Simulation summary

| Compound | Space group | System | Theory | Cell volume per atom [Å³/atom] | measured |
|---|---|---|---|---|---|
| Au3Ag2 | C2/m | - | MACE-MPA-0 (machine-learned potential) | 18.0 | - |
| orthorhombic calcium metagermanate perovskite | - | biaxially strained by -0.75% in the (100) plane | PET-MAD-S 1.6 (machine-learned potential) | 10.3 | unstrained CaGeO3 (Pnma): volume = 10.32 Å³/atom (diffraction) |
| Te₂Se | Pnnm | - | r2SCAN+D3(BJ) | 33.0 | - |
| V4NiPd | P2/m | - | r2SCAN | 12.9 | - |
| Sb2Se2Te | Cm | - | PET-OMAD-S+D3(BJ) (machine-learned potential) | 26.4 | Sb2Se2Te (R3m): volume = 28.79 Å³/atom (diffraction) |
| CrFe₄Co | F-43m | - | PET-OMat-S (machine-learned potential) | 11.7 | - |
| Al₄NP₂Bi | Pmm2 | - | PBEsol | 19.5 | - |
| TiIrCoGe | I-4m2 | - | HSE06 | 13.2 | - |
| ordered TaAs₀.₂₅P₀.₇₅ | Cm | - | r2SCAN+SOC | 16.1 | - |
| Cd4Se3S | P-43m | - | HSE06 | 28.1 | - |
| Rb₂ZrCl₂Br₄ | C2/m | uniaxial strain ∥ [010]: +2% | PBEsol | 31.9 | - |
| ordered Sn₀.₃₇₅Si₀.₁₂₅Ge₀.₅ | Cm | uniaxial strain ∥ [001]: -1.5% | r2SCAN | 26.8 | - |